First-principles data

SmTl3 (111) (No. 221) (d_slab = 5.5 Å) was studied in DFT (r2SCAN), where its magnetization M equals 1.55 μB per atom.

Within hybrid DFT (HSE06), BFe2Rh6 (111) (No. 225) (d_slab = 8.9 Å) is found to have a magnetization M of 1.23 μB per atom.

NiPd2 (001) (No. 139) (d_slab = 10.9 Å) was studied in DFT (PBEsol), where its magnetization M equals 0.51 μB per atom.

Within DFT (r2SCAN), AgF8GaNi2 (100) (No. 65) (d_slab = 10.0 Å) is found to have a magnetization M of 0.33 μB per atom.

Ag2Cu3F8 (110) (No. 12) (d_slab = 15.3 Å) was studied in DFT (PBEsol), where its magnetization M equals 0.23 μB per atom.

Within WC, a slab model of the (001) surface of Rh3Ti2 (~8 Å thick, outermost Rh replaced by Co) is found to have a magnetization M of 0.17 μB per atom.

Within hybrid DFT (HSE06), Ni8Sb (100) (No. 139) (d_slab = 11.3 Å) is found to have a magnetization M of 0.68 μB per atom.

CrGe3Ti4 (101) (No. 140) (d_slab = 6.6 Å) was studied in DFT (PBEsol) (remark: doubtful), where its magnetization M equals 0.02 μB per atom.

CoNb2Ni3 (10-10) (No. 194) (d_slab = 12.3 Å) was studied in hybrid DFT (HSE06), where its magnetization M equals 0.77 μB per atom.

Within hybrid DFT (HSE06), a slab model of the (100) surface of Ni5Rh4 (~8 Å thick ({110} of the parent cubic lattice)) is found to have a magnetization M of 1.07 μB per atom.

Within DFT (r2SCAN), NiRu (11-20) (No. 156) (d_slab = 3.9 Å) is found to have a magnetization M of 0.73 μB per atom.

MnFeNiGa (F-43m) was studied in DFT (PBEsol), where its magnetization M equals 1.00 μB per atom. As measured, it has a saturation moment per atom of 0.8625 μB (5 K, SQUID magnetometry).